Computed values

Task: estimate the PBEsol result for trigonal AlSiO3 (space group P-31m) (-2% uniaxial strain parallel to [1-100]).
Answer: volume per atom 10.7 Å^3/atom

Q: What does r2SCAN+D3(BJ) give for monoclinic C6H4ClNO (space group P21) (P = 1 GPa)?
A: The volume per atom is 10.4 Å^3/atom.

Task: estimate the PBEsol result for monoclinic ordered Mg0.25Hg0.25Zn0.5Te0.25Se0.75 (space group Cm) ((001)-plane biaxial strain: -1.5%).
Answer: volume per atom 25.9 Å^3/atom

Q: What does HSE06 give for YCoF5 (space group C2/c)?
A: The volume per atom is 14.7 Å^3/atom.

Q: What does HSE06+D3 give for CTe2 (space group P42/mnm) (at 0.5 GPa)?
A: The volume per atom is 36.3 Å^3/atom.

Q: What does HSE06 give for Sr2Pt6Si (space group C2/m)?
A: The volume per atom is 18.5 Å^3/atom.

Task: estimate the SevenNet-0 (machine-learned potential) result for Hf2S3 (space group C2/m).
Answer: volume per atom 19.8 Å^3/atom

Task: estimate the PBEsol result for Rb3K2AuSb2 (space group R-3m).
Answer: volume per atom 37.6 Å^3/atom

Task: estimate the PBEsol result for tetragonal Rb2SCl4Br2 (space group I4/mmm).
Answer: volume per atom 27.9 Å^3/atom

Task: estimate the r2SCAN result for orthorhombic BaCuZn2 (space group Cmcm) ((100)-plane biaxial strain: +2%).
Answer: volume per atom 23.3 Å^3/atom

Q: What does PBEsol give for Heusler LuNi2Sn (space group Fm-3m)?
A: The volume per atom is 15.7 Å^3/atom.
Experimentally, it has a volume of 15.97 Å³/atom (diffraction).

Q: What does PET-MAD-S 1.6 (machine-learned potential) give for rhombohedral Pt2Au3 (space group R-3m) (P = 4 GPa)?
A: The volume per atom is 16.2 Å^3/atom.

Q: What does PET-OMat-S (machine-learned potential) give for Ti4CrMoFe2 (space group P4/mmm)?
A: The volume per atom is 14.1 Å^3/atom.

Task: estimate the rMS-RPBEl result for Na2SrSnSe4 (space group I-42m).
Answer: volume per atom 30.9 Å^3/atom

Task: estimate the PBEsol+U result for Ca3BeN2O (space group P4/mmm).
Answer: volume per atom 14.0 Å^3/atom

Q: What does PBEsol give for monoclinic Fe2Pt (space group C2/m) (P = 3 GPa)?
A: The volume per atom is 12.6 Å^3/atom.